According to PBEsol, MnIn (P6/mmm) has a V/N of 18.9 Å3/atom.
According to LAK, tetragonal BeAg2SiTe4 (I-4, #82) has a calculated bandgap energy of 1.44 eV.
At the HSE12s level, tetragonal Ta3S2 (I4/mmm, #139) shows an electronic density of states near the Fermi level (within about 0.2 eV) of 0.370 states/eV per atom.
At the PBEsol level, orthorhombic Pb3C2Ge (Imm2, #44) (remark: without LO-TO splitting) shows an ω_max(Γ) of 475 1/cm.
At the PET-OMat-S (machine-learned potential) level, TaZr2TiN4 (Pmm2) shows an incompressibility of 267 GPa.
According to MACE-MPA-0 (machine-learned potential), hexagonal MgMo4AlC2 (P-6m2, #187) has an elastic stiffness c44 of 73.02 GPa, a ν (Hill average) of 0.294, a vL (polycrystal) of 5.930 km/s, a polycrystalline transverse sound velocity of 3.202 km/s and a θD from elastic constants of 443.6 K.
At the SCAN level, Ti3VC2N2 (R-3m) (remark: doubtful: it includes the strain energy of another functional's geometry) shows a ΔHf of -1.31 eV atom⁻¹.
At the HSEsol level, monoclinic MgZnCd2Te4 (Pm, #6) shows a hole effective mass mh* harmonically averaged over directions of 0.315 m₀ and an E_mix (ref. MgCdTe2 and ZnCdTe2, both Pmc21) of 5.085 meV per atom.
According to PBEsol, Ca4PSbBr2 (P2/m) has a V/N of 28.5 Å3/atom.
According to vdW-DF-cx, monoclinic PdCuZn4 (C2/m, #12) has an electronic density of states near the Fermi level (within about 0.2 eV) of 0.276 states/eV per atom.
In the lab, ScVO4 (I41/amd) at ambient pressure shows a volume of 11.72 Å³/atom (diffraction). According to PBEsol, monoclinic ScVO4 (P2/c, #13) (at a pressure of 12 GPa) has a V/N of 9.4 Å3/atom.
According to PET-MAD-S 1.6 (machine-learned potential), Y2SbTe (R3m) (remark: without LO-TO splitting) has an ω_max(Γ) of 172 1/cm.